As measured, BaBiSe3 (orthorhombic BaBiSe3 type, P212121) has a band gap of 0.9 eV (powder, 300 K, diffuse reflectance).
Q: What does DD-PBE0+SOC give for BaBiSe3 [C2/m]?
A: The calculated bandgap is 1.05 eV.

Task: estimate the DFT-PBEsol result for Ga7N2P2As3 [R3m] (biaxially strained by +1.5% in the (0001) plane).
Answer: mean atomic volume 19.0 Å³/atom

Q: What does DFT-HSE06 give for TiW2MoSi8 [Pmmm]?
A: The density of electronic states g(E) within roughly 0.4 eV on either side of the Fermi level is 0.192 states/eV per atom.

Q: What does SG4 give for Si2CSn [Fmm2]?
A: The mean atomic volume is 18.4 Å³/atom.

Q: What does HSE06+D3(BJ) give for Sb5AsP6 [P31m]?
A: The mean atomic volume is 23.6 Å³/atom.

Task: estimate the DFT-r2SCAN result for Ba2CuO3 [Immm].
Answer: density of electronic states g(E) within roughly 0.2 eV on either side of the Fermi level 0.114 states/eV per atom

Task: estimate the MACE-MPA-0 (machine-learned potential) result for anti-ReO3 Cu3N (biaxially strained by +0.8% in the (110) plane).
Answer: lowest ω_opt(Γ) (< 0 if imaginary) 86.56 1/cm

Task: estimate the PET-MAD-S 1.6 (machine-learned potential) result for GaIn4As3Sb2 [R3m] (remark: without LO-TO splitting).
Answer: ω_max(Γ) 247 1/cm

Q: What does r²SCANh give for Cd3Mg2Se5 [R3m]?
A: The calculated lowest direct bandgap is 2.053 eV.

Task: estimate the DFT-PBEsol result for CsRbAu2I2F4 [Cm].
Answer: mass density 5.256 g/cm^3, average nearest-neighbor distance 2.328 Å, b-axis length 6.826 Å, cell parameter along the c axis 9.170 Å, conventional-cell β 106.5 ° and mean first-shell distance at the I site 2.543 Å

Q: What does DFT-PBEsol give for ordered Sc0.75Al0.25N [R-3m] (biaxially strained by -1% in the (0001) plane)?
A: The lattice parameter a is 3.066 Å, the cell parameter along the c axis is 30.29 Å, the mass density is 4.403 g/cm^3, the average nearest-neighbor distance is 2.162 Å, the d_min(Sc–first shell) is 2.198 Å and the first-shell Sc bond distance (max.) is 2.202 Å.

Q: What does PBEsol+DMFT give for Co2AgAl [P3m1]?
A: The largest long-lived d-shell local moment in the paramagnetic state is 1.293 μB, the highest instantaneous on-site magnetic moment of the d electrons is 1.777 μB and the quasiparticle mass enhancement 1/Z is 3.118.